Compound & Symmetry & System & Method & Remark & Result & experimental value \\
\hline
RuIr$_{4}$Co$_{3}$ & P2 & +4.5% [001]/[010] shear strain & PBEsol & - & mean distance to the nearest neighbour 2.571 Å; shortest distance from Ir to its first shell of neighbours 2.564 Å; longest distance from Ir to its first shell of neighbours 2.710 Å & - \\
MgCdSe2 & I-42d & - & PBEsol & - & energy of formation -0.88 eV/atom & - \\
aluminum phosphide & F$\bar{4}$3m & in the AlAs lattice & r2SCAN & - & bulk modulus 56 GPa & unstrained AlP (F-43m): bulk modulus = 95 GPa \\
HfNbN$_{2}$ & P$\bar{6}$m2 & - & PBEsol & - & density 11.18 g/cm³; mean distance to the nearest neighbour 2.232 Å; lattice constant a 2.994 Å; lattice constant c 5.732 Å; mean distance from the Hf site to its 6 nearest neighbours 2.271 Å & - \\
MnCo & Pm$\bar{3}$m & (111)-plane biaxial strain: +3% & LDA & - & net moment 1.99 μB/atom & - \\
Ti$_{5}$SnN$_{6}$ & C2/m & (001)-plane biaxial strain: +1.5% & PBE & - & density of states within about 0.4 eV of the Fermi level 0.495 states/eV per atom; energy relative to the unstrained cell 6.730 meV/atom; mean in-plane stress, positive in tension 6.720 GPa & - \\
NaAg2BiTe4 & I-42m & - & PBEsol & - & density 5.676 g/cm³; mean distance to the nearest neighbour 2.790 Å; lattice constant a 6.837 Å; lattice constant c 11.99 Å; mean distance from the Bi site to its 4 nearest neighbours 2.884 Å & - \\
hafnium oxide & Pa$\bar{3}$ & - & PET-OMAD-S (machine-learned potential) & - & shear modulus (Hill average) 107.7 GPa; Young's modulus (Hill average) 281.4 GPa; elastic constant C11 418.1 GPa; elastic constant C12 154.1 GPa; elastic constant C44 94.00 GPa; Poisson's ratio (Hill average) 0.306 & HfO2 (P21/c): shear modulus = 109.2 GPa (powder, sonic resonance at room temperature); HfO2 (monoclinic, P21/c): Young's modulus = 240 GPa (298 K); HfO2 (phase not stated): Poisson's ratio = 0.2 \\
CuGaS2 & P4/mmm & - & LDA & without LO-TO splitting & top optical phonon 329 cm-1 & CuGaS2 (chalcopyrite, I-42d): highest zone-centre phonon = 372 cm⁻¹ (Raman spectroscopy) \\
W3HfS8 & P-6m2 & - & PBE & - & density of states within about 0.4 eV of the Fermi level 0.094 states/eV per atom & - \\
CuAu-ordered Ga2PAs & P-4m2 & - & GW (G₀W₀@PBE) & - & calculated band gap 1.67 eV & Ga2PAs (alloy, F-43m): band gap = 2.0 eV (300 K) \\
cubic barium zirconate & - & - & PBE & - & volume 15.1 Å³/atom & volume = 14.73 Å³/atom (diffraction) \\
NbW & Cmmm & - & RPBE & - & calculated band gap 0.00 eV & - \\
CFTS & Fmm2 & under uniaxial strain of +1.5% in the [100] direction, other dimensions fixed & PBE0 & - & net moment 0.00 μB/atom & - \\
alpha-titanium & - & under biaxial strain of +2.4% in the (0001) plane, other dimensions fixed & PBEsol & - & lowest optical phonon at the zone centre (negative if imaginary) 133.1 cm⁻¹ & - \\
ordered Ge$_{0.5}$Sn$_{0.25}$Si$_{0.25}$N & I$\bar{4}$ & - & PBE & doubtful & density of states within about 0.2 eV of the Fermi level 0.148 states/eV per atom & - \\
MgZn4O5 & C2/m & - & PBEsol+D3(BJ) & - & calculated smallest direct gap 1.662 eV & Zn0.8Mg0.2O (alloy, Fm-3m): smallest direct gap = 4.73 eV (film, abstract says band gap) \\
Au$_{10}$InBi & C2 & - & PBE & - & density of states within about 0.4 eV of the Fermi level 0.297 states/eV per atom & - \\
PbMnS$_{3}$ & P6$_{3}$mc & - & LDA & - & largest spin moment on one atom 2.603 μB & - \\
MoFeB$_{2}$ & Pmc2$_{1}$ & (100)-plane biaxial strain: +2% & PBE & - & density of states within about 0.2 eV of the Fermi level 0.638 states/eV per atom; spin polarisation near the Fermi level -40.96 %; largest spin moment on one atom 1.459 μB & - \\
cubic silicon nitride & - & - & PBEsol+D3(BJ) & - & mean electronic relative permittivity 5.353 & Si3N4 (phase not stated): electronic permittivity = 4 \\
Ba$_{2}$SrNb$_{3}$O$_{9}$ & P4/mmm & - & PBE & - & density of states within about 0.4 eV of the Fermi level 0.249 states/eV per atom & - \\
Pb$_{5}$SnO$_{6}$ & - & 2D sheet & PBE & - & lattice constant a 4.181 Å; lattice constant b 11.54 Å; mean distance to the nearest neighbour 2.292 Å; height between the outermost atoms 2.435 Å & - \\
barium zinc fluoride & Cmc2$_{1}$ & uniaxial [100] strain of +0.5% & r2SCAN & - & lattice constant a 4.234 Å; lattice constant b 14.48 Å; lattice constant c 5.801 Å; density 5.205 g/cm³; mean distance to the nearest neighbour 2.108 Å; shortest distance from Ba to its first shell of neighbours 2.641 Å & BaZnF4 (Cmc21): a = 4.191, b = 14.513, c = 5.835 Å (10 K, synchrotron powder diffraction, on the paper's own axes) \\
In2Ga6Te3Se5 & P3m1 & at 2 GPa & PBE+D3(BJ) & - & hole mass (harmonic mean over directions) 0.106 m_e & - \\
ordered GeS$_{0.25}$Se$_{0.75}$ & Pm & uniaxial [100] strain of +2.4% & r2SCAN & doubtful: it includes the strain energy of another functional's geometry & energy relative to the unstrained cell -1.764 meV/atom & - \\
ordered In$_{0.5}$GaAl$_{0.5}$O$_{3}$ & R3 & R3 configuration, 23% heteroatomic pairs & PET-OMAD-S (machine-learned potential) & - & volume 10.1 Å³/atom & - \\
anatase (titanium dioxide) & - & under 9 GPa pressure & PBEsol & - & calculated smallest direct gap 2.439 eV & TiO2 (anatase, I41/amd) at ambient pressure: smallest direct gap = 3.5 eV \\
RhCo$_{3}$ & Pm$\bar{3}$m & - & revPBE & - & density of states within about 0.2 eV of the Fermi level 1.316 states/eV per atom; mean Fermi velocity 2.840 10⁵ m/s; spin polarisation near the Fermi level -56.63 %; largest spin moment on one atom 1.805 μB & - \\
ordered Hf$_{0.6}$Ti$_{0.4}$N & R$\bar{3}$m & uniaxial [0001] strain of +1% & rev-vdW-DF2 & - & calculated band gap 0.00 eV & - \\
TiTaGeSi$_{3}$ & C222 & (010)-plane biaxial strain: -4.5% & PET-OMat-S (machine-learned potential) & - & energy relative to the unstrained cell 84.91 meV/atom; mean in-plane stress, positive in tension -21.89 GPa & - \\
ordered SrHf$_{0.5}$Ti$_{0.5}$O$_{3}$ & Amm2 & under biaxial strain of -3% in the (001) plane, other dimensions fixed & PBE & doubtful & hole mass (harmonic mean over directions) 1.264 m_e & - \\